PbCd₂F₆ [Immm] / PBE0 / calculated minimum direct band gap: 6.20 eV / calculated density: 6.92 g cm⁻³ / E_compound − E_competing phases: 19 meV/atom
Tl₂HgSb₂Te₅ [R3m] / r2SCAN+rVV10 / shear modulus μ: 10 GPa / elastic modulus: 28 GPa
β-lutetium pyrosilicate / HSE06 hybrid DFT / atomic volume: 12.6 Å3/atom [measured: volume 12.51 Å³/atom (293 K, diffraction)]
delta-P3N5 [C2/c] / r2SCAN meta-GGA / calculated density: 4.41 g cm⁻³ / E_compound − E_competing phases: 367 meV/atom / cohesive energy (E_coh): 4.32 eV per atom [measured: P3N5 (γ, Imm2): density 3.65 g/cm³]
CuO (copper(II) oxide) [P4₂/m] / a test of r2SCAN's magnetic order (no splitting calculated) / HSE06 mean altermagnetic band splitting: 0.000 eV
MnNiPd [Imm2] / DFT (PBE) / formation energy: -0.10 eV per atom
Mn4Bi3Sb [P63/mmc] / r2SCAN meta-GGA / formation energy: -0.09 eV per atom
Tm₃GeO [Pm-3m] / DFT (PBE) / calculated density: 10.15 g cm⁻³ / E_compound − E_competing phases: 300 meV/atom / DOS at the Fermi level: 0.91 per eV per atom
Na₂Mn₃F₁₂ [R3] / r2SCAN+U / calculated density: 3.23 g cm⁻³
LaHf₄Zn₈ [P6/mmm] / DFT (PBEsol) / total magnetic moment per atom: 0.00 μ_B/atom
Mn₂CrO₆ [C2/m], double counting: following, kelvin: 600 / PBEsol+DMFT at 600 K / relative DMFT spectral weight of the magnetic ions at the poorer gap edge (taken as 0 for no gap or a gap set by a wide band): 0.0 %
tetragonal CsAgCl₂ / r2SCAN meta-GGA / calculated density: 4.09 g cm⁻³ / E_compound − E_competing phases: -7 meV/atom / cohesive energy (E_coh): 3.00 eV per atom
Na₄Ge₂Te₅ [P-1] / r2SCAN+rVV10 / shear modulus μ: 12 GPa / elastic modulus: 30 GPa
Cs₂Cu₄ClF₁₁ [C2] / HSE06 hybrid DFT / maximum local magnetic moment: 1.20 Bohr magnetons / μ0M: 0.00 T / ferromagnetic stabilization energy relative to the lowest competing magnetic order: -42 meV per magnetic atom
LiSc₂Cl₆ [P4₂/mnm] / r2SCAN meta-GGA / transport spin polarization for the optimal current direction: 0.0 % / largest altermagnetic band splitting: 0.00 eV / average altermagnetic (AM) splitting of opposite-spin bands: 0.000 eV / energy of the lowest non-altermagnetic order relative to the lowest altermagnetic order: -1.6 meV per magnetic atom
SiO2 [I-42d] / PBEsol, at 300 K with vibrations / finite-temperature volume V at 300 K (DFT-PBEsol, vibrations included): 11.26 Å3/atom [measured: SiO2 (P3121): volume 12.58 Å³/atom (diffraction)]
KOsO₃ [R-3] / r2SCAN meta-GGA / calculated density: 6.21 g cm⁻³ / cohesive energy (E_coh): 4.90 eV per atom
LiFeZnP₂ [P-4m2] / r2SCAN meta-GGA / total magnetic moment per atom: 0.00 μ_B/atom
Na₂HgSn [F-43m] / r2SCAN meta-GGA / total magnetic moment per atom: 0.00 μ_B/atom
LaNiZn₄Ge₂ [P4/mmm] / r2SCAN meta-GGA / formation energy: -0.38 eV per atom
CsGeBrCl₂ [Cm] / r2SCAN+rVV10 / calculated density: 3.68 g cm⁻³ / E_compound − E_competing phases: 0 meV/atom / cohesive energy (E_coh): 3.25 eV per atom
cubic cesium tin(IV) bromide / HSEsol / calculated minimum direct band gap: 2.52 eV / calculated band gap with SOC: 2.41 eV / calculated density: 4.52 g cm⁻³ / E_compound − E_competing phases: -72 meV/atom
Ca5B2N4(N3)3 [R-3m] / DFT (PBE) / atomic volume: 15.7 Å3/atom
AgSnF₆ [P-1] / HSE06 hybrid DFT / calculated minimum direct band gap: 2.96 eV
LaPt₂AlSi [I4mm] / DFT (PBE) / calculated density: 10.05 g cm⁻³ / E_compound − E_competing phases: 85 meV/atom / cohesive energy (E_coh): 5.69 eV per atom / DOS at the Fermi level: 0.73 per eV per atom
BaCd₂As₂ [I4/mmm], NSP calculation / r2SCAN+rVV10 / formation energy: -0.75 eV per atom
Ni₅Nb₂O₁₀ [Cmmm] / r2SCAN+U / maximum local magnetic moment: 1.68 Bohr magnetons / μ0M: 0.00 T / ferromagnetic stabilization energy relative to the lowest competing magnetic order: -76 meV per magnetic atom
CoO(OH)₂ [P2₁2₁2₁] / r2SCAN+U+rVV10 / formation energy: -0.91 eV per atom
TlCdSbTe₃ [Cc] / r2SCAN with spin-orbit coupling / valence-band-edge valley splitting calculated with r²SCAN: 39 meV
K₃Sn₂I₇ [I4/mmm] / r2SCAN meta-GGA / calculated density: 3.59 g cm⁻³ / E_compound − E_competing phases: 67 meV/atom / cohesive energy (E_coh): 2.54 eV per atom
MgCoGe2 [Pnma] / r2SCAN meta-GGA / maximum local magnetic moment: 0.16 Bohr magnetons / μ0M: 0.02 T / magnitude of the spin polarisation of the Fermi-level density of states: 13 %
Na2CaO2 [Pnma] / r2SCAN meta-GGA / formation energy: -1.99 eV per atom